DFT results

cubic Mg$_2$Ge by r2SCAN+rVV10 => lattice thermal conductivity along a at 300 K by the Boltzmann equation in r2SCAN 10.44 W/(m K), lattice thermal conductivity along b at 300 K by the Boltzmann equation in r2SCAN 10.44 W/(m K), lattice thermal conductivity along c at 300 K by the Boltzmann equation in r2SCAN 10.44 W/(m K), free path beyond which half of the heat is carried at 300 K by the Boltzmann equation in r2SCAN 15.0 nm, mean lattice thermal conductivity with one isotope of each element at 300 K by the Boltzmann equation in r2SCAN 11.17 W/(m K), share of the heat-carrying phonons' scattering that is by four-phonon collisions at 300 K by the Boltzmann equation in r2SCAN 7.6 % [measured: thermal conductivity 0.1 W/(cm K), or 10 W/(m K) (298 K, modulated Angström method), thermal conductivity 9.3 W/(m K) (300 K)]
Ca$_2$SnO$_4$ (calcium tin oxide) [Pbam, No. 55] by DFT (r2SCAN) => lattice thermal conductivity along a at 300 K by the Boltzmann equation in r2SCAN 8.68 W/(m K), lattice thermal conductivity along b at 300 K by the Boltzmann equation in r2SCAN 8.77 W/(m K), lattice thermal conductivity along c at 300 K by the Boltzmann equation in r2SCAN 16.96 W/(m K), free path beyond which half of the heat is carried at 300 K by the Boltzmann equation in r2SCAN 33.5 nm, mean lattice thermal conductivity with one isotope of each element at 300 K by the Boltzmann equation in r2SCAN 11.66 W/(m K), share of the heat-carrying phonons' scattering that is by four-phonon collisions at 300 K by the Boltzmann equation in r2SCAN 5.5 %
InAsS4 [P2/m] by r2SCAN+rVV10 (remark: without scattering by electrons) => lattice thermal conductivity along a at 300 K by the Boltzmann equation in r2SCAN 6.92 W/(m K), lattice thermal conductivity along b at 300 K by the Boltzmann equation in r2SCAN 6.58 W/(m K), lattice thermal conductivity along c at 300 K by the Boltzmann equation in r2SCAN 1.65 W/(m K), mean lattice thermal conductivity with one isotope of each element at 300 K by the Boltzmann equation in r2SCAN 5.06 W/(m K), lattice thermal conductivity in its best direction at 300 K by the Boltzmann equation in r2SCAN 6.92 W/(m K)
RuSi2 [Cmce] by DFT (r2SCAN) => lattice thermal conductivity along a at 300 K by the Boltzmann equation in r2SCAN 21.37 W/(m K), lattice thermal conductivity along b at 300 K by the Boltzmann equation in r2SCAN 19.62 W/(m K), lattice thermal conductivity along c at 300 K by the Boltzmann equation in r2SCAN 18.77 W/(m K), free path beyond which half of the heat is carried at 300 K by the Boltzmann equation in r2SCAN 65.1 nm, mean lattice thermal conductivity with one isotope of each element at 300 K by the Boltzmann equation in r2SCAN 21.01 W/(m K), share of the heat-carrying phonons' scattering that is by four-phonon collisions at 300 K by the Boltzmann equation in r2SCAN 2.0 %
MgHg2Cd2Te5 [I-4m2] by r2SCAN+rVV10 => lattice thermal conductivity along a at 300 K by the Boltzmann equation in r2SCAN 0.75 W/(m K), lattice thermal conductivity along b at 300 K by the Boltzmann equation in r2SCAN 0.75 W/(m K), lattice thermal conductivity along c at 300 K by the Boltzmann equation in r2SCAN 0.50 W/(m K), free path beyond which half of the heat is carried at 300 K by the Boltzmann equation in r2SCAN 7.4 nm, mean lattice thermal conductivity with one isotope of each element at 300 K by the Boltzmann equation in r2SCAN 0.67 W/(m K), share of the heat-carrying phonons' scattering that is by four-phonon collisions at 300 K by the Boltzmann equation in r2SCAN 38.8 %
MgO (magnesium oxide) [F-43m, No. 216] by r2SCAN+rVV10 => lattice thermal conductivity along a at 300 K by the Boltzmann equation in r2SCAN 128.82 W/(m K), lattice thermal conductivity along b at 300 K by the Boltzmann equation in r2SCAN 128.82 W/(m K), lattice thermal conductivity along c at 300 K by the Boltzmann equation in r2SCAN 128.82 W/(m K), free path beyond which half of the heat is carried at 300 K by the Boltzmann equation in r2SCAN 66.6 nm, mean lattice thermal conductivity with one isotope of each element at 300 K by the Boltzmann equation in r2SCAN 145.51 W/(m K), share of the heat-carrying phonons' scattering that is by four-phonon collisions at 300 K by the Boltzmann equation in r2SCAN 4.1 % [measured: MgO (Fm-3m): thermal conductivity 53 W/(m K) (300 K, time-domain thermoreflectance); MgO (cubic, Fm-3m): thermal conductivity 37.7 W/(m K) (311 K)]
In$_4$Se$_3$ (indium selenide) [Pnnm, No. 58] by r2SCAN+rVV10 => lattice thermal conductivity along a at 300 K by the Boltzmann equation in r2SCAN 0.66 W/(m K), lattice thermal conductivity along b at 300 K by the Boltzmann equation in r2SCAN 0.56 W/(m K), lattice thermal conductivity along c at 300 K by the Boltzmann equation in r2SCAN 1.20 W/(m K), free path beyond which half of the heat is carried at 300 K by the Boltzmann equation in r2SCAN 27.3 nm, mean lattice thermal conductivity with one isotope of each element at 300 K by the Boltzmann equation in r2SCAN 0.81 W/(m K), share of the heat-carrying phonons' scattering that is by four-phonon collisions at 300 K by the Boltzmann equation in r2SCAN 15.9 % [measured: thermal conductivity 1 W/(m K) (polycrystal, 298 K, spark plasma sintered, micron-sized grains), thermal conductivity 0.84 W/(m K) (polycrystal, 323 K, less the electrons' part, laser flash)]
PbSi$_3$Te$_4$ [R3m, No. 160] by r2SCAN+rVV10 => lattice thermal conductivity along a at 300 K by the Boltzmann equation in r2SCAN 1.13 W/(m K), lattice thermal conductivity along b at 300 K by the Boltzmann equation in r2SCAN 1.13 W/(m K), lattice thermal conductivity along c at 300 K by the Boltzmann equation in r2SCAN 0.94 W/(m K), free path beyond which half of the heat is carried at 300 K by the Boltzmann equation in r2SCAN 5.6 nm, mean lattice thermal conductivity with one isotope of each element at 300 K by the Boltzmann equation in r2SCAN 1.07 W/(m K), share of the heat-carrying phonons' scattering that is by four-phonon collisions at 300 K by the Boltzmann equation in r2SCAN 14.6 %
BaMg2P2 [P-3m1] by DFT (r2SCAN) => lattice thermal conductivity along a at 300 K by the Boltzmann equation in r2SCAN 7.11 W/(m K), lattice thermal conductivity along b at 300 K by the Boltzmann equation in r2SCAN 7.11 W/(m K), lattice thermal conductivity along c at 300 K by the Boltzmann equation in r2SCAN 5.19 W/(m K), free path beyond which half of the heat is carried at 300 K by the Boltzmann equation in r2SCAN 50.3 nm, mean lattice thermal conductivity with one isotope of each element at 300 K by the Boltzmann equation in r2SCAN 6.57 W/(m K), share of the heat-carrying phonons' scattering that is by four-phonon collisions at 300 K by the Boltzmann equation in r2SCAN 4.0 %
Cd$_2$Sn$_2$AsP$_3$ [C2, No. 5] by r2SCAN+rVV10 => lattice thermal conductivity along a at 300 K by the Boltzmann equation in r2SCAN 12.11 W/(m K), lattice thermal conductivity along b at 300 K by the Boltzmann equation in r2SCAN 11.18 W/(m K), lattice thermal conductivity along c at 300 K by the Boltzmann equation in r2SCAN 12.18 W/(m K), free path beyond which half of the heat is carried at 300 K by the Boltzmann equation in r2SCAN 321.9 nm, mean lattice thermal conductivity with one isotope of each element at 300 K by the Boltzmann equation in r2SCAN 12.24 W/(m K), share of the heat-carrying phonons' scattering that is by four-phonon collisions at 300 K by the Boltzmann equation in r2SCAN 17.9 %
chalcopyrite MgSiP$_2$ by DFT (r2SCAN) => lattice thermal conductivity along a at 300 K by the Boltzmann equation in r2SCAN 26.69 W/(m K), lattice thermal conductivity along b at 300 K by the Boltzmann equation in r2SCAN 26.69 W/(m K), lattice thermal conductivity along c at 300 K by the Boltzmann equation in r2SCAN 26.11 W/(m K), free path beyond which half of the heat is carried at 300 K by the Boltzmann equation in r2SCAN 203.1 nm, mean lattice thermal conductivity with one isotope of each element at 300 K by the Boltzmann equation in r2SCAN 27.11 W/(m K), share of the heat-carrying phonons' scattering that is by four-phonon collisions at 300 K by the Boltzmann equation in r2SCAN 6.0 %
Cd$_2$Sn$_2$SbP$_3$ [C2, No. 5] by r2SCAN+rVV10 => lattice thermal conductivity along a at 300 K by the Boltzmann equation in r2SCAN 8.29 W/(m K), lattice thermal conductivity along b at 300 K by the Boltzmann equation in r2SCAN 7.62 W/(m K), lattice thermal conductivity along c at 300 K by the Boltzmann equation in r2SCAN 9.09 W/(m K), free path beyond which half of the heat is carried at 300 K by the Boltzmann equation in r2SCAN 261.2 nm, mean lattice thermal conductivity with one isotope of each element at 300 K by the Boltzmann equation in r2SCAN 8.57 W/(m K), share of the heat-carrying phonons' scattering that is by four-phonon collisions at 300 K by the Boltzmann equation in r2SCAN 15.5 %
CdZnSn$_2$Sb$_4$ (cadmium zinc tin antimonide) [I-4, No. 82] by r2SCAN+rVV10 (remark: without scattering by electrons) => lattice thermal conductivity along a at 300 K by the Boltzmann equation in r2SCAN 7.45 W/(m K), lattice thermal conductivity along b at 300 K by the Boltzmann equation in r2SCAN 7.45 W/(m K), lattice thermal conductivity along c at 300 K by the Boltzmann equation in r2SCAN 7.06 W/(m K), mean lattice thermal conductivity with one isotope of each element at 300 K by the Boltzmann equation in r2SCAN 7.41 W/(m K), lattice thermal conductivity in its best direction at 300 K by the Boltzmann equation in r2SCAN 7.45 W/(m K)
Ga$_2$AlN$_3$ (gallium aluminum nitride) [Imm2, No. 44] by DFT (r2SCAN) => lattice thermal conductivity along a at 300 K by the Boltzmann equation in r2SCAN 149.86 W/(m K), lattice thermal conductivity along b at 300 K by the Boltzmann equation in r2SCAN 114.26 W/(m K), lattice thermal conductivity along c at 300 K by the Boltzmann equation in r2SCAN 116.96 W/(m K), free path beyond which half of the heat is carried at 300 K by the Boltzmann equation in r2SCAN 376.7 nm, mean lattice thermal conductivity with one isotope of each element at 300 K by the Boltzmann equation in r2SCAN 137.05 W/(m K), share of the heat-carrying phonons' scattering that is by four-phonon collisions at 300 K by the Boltzmann equation in r2SCAN 2.5 %
Cu2ZnSiSeS3 [Cm] by DFT (r2SCAN) => lattice thermal conductivity along a at 300 K by the Boltzmann equation in r2SCAN 7.43 W/(m K), lattice thermal conductivity along b at 300 K by the Boltzmann equation in r2SCAN 6.54 W/(m K), lattice thermal conductivity along c at 300 K by the Boltzmann equation in r2SCAN 6.65 W/(m K), free path beyond which half of the heat is carried at 300 K by the Boltzmann equation in r2SCAN 166.1 nm, mean lattice thermal conductivity with one isotope of each element at 300 K by the Boltzmann equation in r2SCAN 6.93 W/(m K), share of the heat-carrying phonons' scattering that is by four-phonon collisions at 300 K by the Boltzmann equation in r2SCAN 12.2 %
pyrite-type ZnSe$_2$ by DFT (r2SCAN) => lattice thermal conductivity along a at 300 K by the Boltzmann equation in r2SCAN 1.43 W/(m K), lattice thermal conductivity along b at 300 K by the Boltzmann equation in r2SCAN 1.43 W/(m K), lattice thermal conductivity along c at 300 K by the Boltzmann equation in r2SCAN 1.43 W/(m K), free path beyond which half of the heat is carried at 300 K by the Boltzmann equation in r2SCAN 11.2 nm, mean lattice thermal conductivity with one isotope of each element at 300 K by the Boltzmann equation in r2SCAN 1.43 W/(m K), share of the heat-carrying phonons' scattering that is by four-phonon collisions at 300 K by the Boltzmann equation in r2SCAN 12.6 %
ZrCuSiAs-type LaZnAsO [P4/nmm, No. 129] by DFT (r2SCAN) => lattice thermal conductivity along a at 300 K by the Boltzmann equation in r2SCAN 7.61 W/(m K), lattice thermal conductivity along b at 300 K by the Boltzmann equation in r2SCAN 7.61 W/(m K), lattice thermal conductivity along c at 300 K by the Boltzmann equation in r2SCAN 3.17 W/(m K), free path beyond which half of the heat is carried at 300 K by the Boltzmann equation in r2SCAN 21.6 nm, mean lattice thermal conductivity with one isotope of each element at 300 K by the Boltzmann equation in r2SCAN 6.17 W/(m K), share of the heat-carrying phonons' scattering that is by four-phonon collisions at 300 K by the Boltzmann equation in r2SCAN 7.1 %
Ba$_3$Ir$_2$O$_9$ (barium iridium oxide) [R-3c, No. 167] by DFT (r2SCAN) (remark: without scattering by spins) => lattice thermal conductivity along a at 300 K by the Boltzmann equation in r2SCAN 2.05 W/(m K), lattice thermal conductivity along b at 300 K by the Boltzmann equation in r2SCAN 2.05 W/(m K), lattice thermal conductivity along c at 300 K by the Boltzmann equation in r2SCAN 1.96 W/(m K), mean lattice thermal conductivity with one isotope of each element at 300 K by the Boltzmann equation in r2SCAN 2.03 W/(m K), lattice thermal conductivity in its best direction at 300 K by the Boltzmann equation in r2SCAN 2.05 W/(m K)
Be$_2$SnGeP$_4$ [I-4, No. 82] by DFT (r2SCAN) => lattice thermal conductivity along a at 300 K by the Boltzmann equation in r2SCAN 41.29 W/(m K), lattice thermal conductivity along b at 300 K by the Boltzmann equation in r2SCAN 41.29 W/(m K), lattice thermal conductivity along c at 300 K by the Boltzmann equation in r2SCAN 35.73 W/(m K), free path beyond which half of the heat is carried at 300 K by the Boltzmann equation in r2SCAN 417.3 nm, mean lattice thermal conductivity with one isotope of each element at 300 K by the Boltzmann equation in r2SCAN 46.92 W/(m K), share of the heat-carrying phonons' scattering that is by four-phonon collisions at 300 K by the Boltzmann equation in r2SCAN 5.4 %
gamma-PbGe$_4$O$_9$ by DFT (r2SCAN) => lattice thermal conductivity along a at 300 K by the Boltzmann equation in r2SCAN 3.24 W/(m K), lattice thermal conductivity along b at 300 K by the Boltzmann equation in r2SCAN 2.44 W/(m K), lattice thermal conductivity along c at 300 K by the Boltzmann equation in r2SCAN 4.89 W/(m K), free path beyond which half of the heat is carried at 300 K by the Boltzmann equation in r2SCAN 8.6 nm, mean lattice thermal conductivity with one isotope of each element at 300 K by the Boltzmann equation in r2SCAN 3.45 W/(m K), share of the heat-carrying phonons' scattering that is by four-phonon collisions at 300 K by the Boltzmann equation in r2SCAN 7.0 %
ZrAsTe [Immm, No. 71] by r2SCAN+rVV10 (remark: without scattering by electrons; metallic, and in good metals electrons carry most of the heat; the lattice part leaves out scattering by electrons, so may be too high) => lattice thermal conductivity along a at 300 K by the Boltzmann equation in r2SCAN 15.26 W/(m K), lattice thermal conductivity along b at 300 K by the Boltzmann equation in r2SCAN 7.35 W/(m K), lattice thermal conductivity along c at 300 K by the Boltzmann equation in r2SCAN 8.76 W/(m K), mean lattice thermal conductivity with one isotope of each element at 300 K by the Boltzmann equation in r2SCAN 10.88 W/(m K), lattice thermal conductivity in its best direction at 300 K by the Boltzmann equation in r2SCAN 15.26 W/(m K)
Sr$_2$CuGaO$_3$S [P4/nmm, No. 129] by DFT (r2SCAN) => lattice thermal conductivity along a at 300 K by the Boltzmann equation in r2SCAN 3.52 W/(m K), lattice thermal conductivity along b at 300 K by the Boltzmann equation in r2SCAN 3.52 W/(m K), lattice thermal conductivity along c at 300 K by the Boltzmann equation in r2SCAN 1.43 W/(m K), free path beyond which half of the heat is carried at 300 K by the Boltzmann equation in r2SCAN 6.6 nm, mean lattice thermal conductivity with one isotope of each element at 300 K by the Boltzmann equation in r2SCAN 2.83 W/(m K), share of the heat-carrying phonons' scattering that is by four-phonon collisions at 300 K by the Boltzmann equation in r2SCAN 16.6 %
HgGa$_4$As$_4$S [R3m, No. 160] by DFT (r2SCAN) => lattice thermal conductivity along a at 300 K by the Boltzmann equation in r2SCAN 8.05 W/(m K), lattice thermal conductivity along b at 300 K by the Boltzmann equation in r2SCAN 8.05 W/(m K), lattice thermal conductivity along c at 300 K by the Boltzmann equation in r2SCAN 1.90 W/(m K), free path beyond which half of the heat is carried at 300 K by the Boltzmann equation in r2SCAN 26.2 nm, mean lattice thermal conductivity with one isotope of each element at 300 K by the Boltzmann equation in r2SCAN 6.08 W/(m K), share of the heat-carrying phonons' scattering that is by four-phonon collisions at 300 K by the Boltzmann equation in r2SCAN 19.0 %
chalcopyrite ZnSiAs$_2$ [I-42d, No. 122] by r2SCAN+rVV10 => lattice thermal conductivity along a at 300 K by the Boltzmann equation in r2SCAN 23.60 W/(m K), lattice thermal conductivity along b at 300 K by the Boltzmann equation in r2SCAN 23.60 W/(m K), lattice thermal conductivity along c at 300 K by the Boltzmann equation in r2SCAN 21.22 W/(m K), free path beyond which half of the heat is carried at 300 K by the Boltzmann equation in r2SCAN 265.9 nm, mean lattice thermal conductivity with one isotope of each element at 300 K by the Boltzmann equation in r2SCAN 23.75 W/(m K), share of the heat-carrying phonons' scattering that is by four-phonon collisions at 300 K by the Boltzmann equation in r2SCAN 10.1 % [measured: thermal conductivity 14 W/(m K) (298 K), thermal conductivity 0.14 W/(cm K) (300 K)]